| formula | space group | case | observed | method | mean atomic volume [Å³ per atom] |
|---|---|---|---|---|---|
| monoclinic Zr2WTiSi4 | Pm | - | - | SevenNet-0 (machine-learned potential) | 16.1 |
| orthorhombic Mg2CrMoO8 | Amm2 | - | - | LDA+U | 12.1 |
| orthorhombic Cd4ZnTe5 | Imm2 | -1% (001) biaxial strain | - | DFT-r2SCAN | 33.6 |
| Nb5C2N3 | R-3m | - | - | rSCAN | 10.9 |
| orthorhombic TiSi2O6 | C222 | - | - | PW91 | 16.0 |
| MgZnO2 | P4/mmm | - | - | PBE+D3 | 9.8 |
| rhombohedral TaVWC2 | R3m | - | - | SCAN | 11.3 |
| monoclinic Ag2Ni3Sn2 | C2/m | -2.4% (001) biaxial strain | - | MACE-MPA-0 (machine-learned potential) | 17.4 |
| trigonal MgZn2Se3 | P3m1 | - | - | DFT (LDA) | 23.1 |
| rhombohedral KNbS3 | R3m | - | - | DFT-r2SCAN | 23.9 |
| Ge5Sn | P2/m | - | - | SevenNet-l3i5 (machine-learned potential) | 25.5 |
| monoclinic NiAu | C2/m | -2% (100) biaxial strain | - | EAM (force field) | 13.7 |
| monoclinic CdZnS2 | Cm | uniaxial strain ε = +0.5% along [001] | - | MACE-MPA-0 (machine-learned potential) | 23.1 |
| monoclinic TiSiC2 | Cm | at a pressure of 6 GPa | - | PET-OMAD-S (machine-learned potential) | 11.3 |
| orthorhombic MgZn3F8 | Immm | - | - | PET-MAD-S 1.6+D3(BJ) (machine-learned potential) | 11.3 |
| orthorhombic SrZrSi2 | Amm2 | +0.5% (001) biaxial strain | - | DFT-PBEsol | 21.9 |
| cubic CsPbI3 | - | - | CsPbI3 (Pnma): volume 44.39 Å³/atom (293 K, diffraction) | DFT-PBEsol | 49.1 |
| tetragonal YNi2B2C | I4/mmm | +1% (001) biaxial strain | - | PET-OMat-S (machine-learned potential) | 11.0 |
| rhombohedral InScGaAlSe6 | R3 | - | - | SevenNet-0 (machine-learned potential) | 23.6 |
| YInAlN3 | P21 | - | - | MACE-MPA-0 (machine-learned potential) | 14.6 |
| CaF2 | Fm-3m | -1.5% uniaxial strain along [110] | unstrained CaF2 (Fm-3m): volume 13.59 Å³/atom (298 K, diffraction) | PET-OMAD-S (machine-learned potential) | 13.2 |
| Ba2ZrTiO6 | P4/mmm | -2% uniaxial strain along [001] | - | PET-MAD-S 1.6+D3(BJ) (machine-learned potential) | 13.5 |
| orthorhombic GaAlAsP | I2_12_12_1 | - | - | DFT-PBEsol | 21.5 |
| trigonal GaSc2BN4 | P3m1 | - | - | DFT-PBEsol | 11.4 |
| orthorhombic In2AlAs2Sb | Imm2 | +2.4% (010) biaxial strain | - | PET-OMat-S (machine-learned potential) | 30.7 |
| rhombohedral AlNi | R-3m | +3% (0001) biaxial strain | unstrained AlNi (Pm-3m): volume 11.96 Å³/atom (diffraction) | DFT-PBE | 13.2 |
| tetragonal LuCr4Al8 | I4/mmm | - | - | DFT-PBE | 15.3 |
| tetragonal ThFe4Al8 | I4/mmm | uniaxial strain ε = -0.75% along [110] | - | MACE-MPA-0 (machine-learned potential) | 15.0 |
| Cs6CuAgO2 | P-6m2 | -1.5% biaxial strain in the (0001) plane | - | PET-OMat-S (machine-learned potential) | 41.4 |
| tetragonal HfNiGe5 | P4/mmm | - | - | MACE-MPA-0 (machine-learned potential) | 18.0 |
| hexagonal HfMoN2 | P-6m2 | +1.2% (11-20) biaxial strain | - | PET-OMat-S (machine-learned potential) | 11.2 |
| monoclinic Ti5Mo2C3N4 | Cm | +1.5% (001) biaxial strain | - | DFT-PBEsol | 9.8 |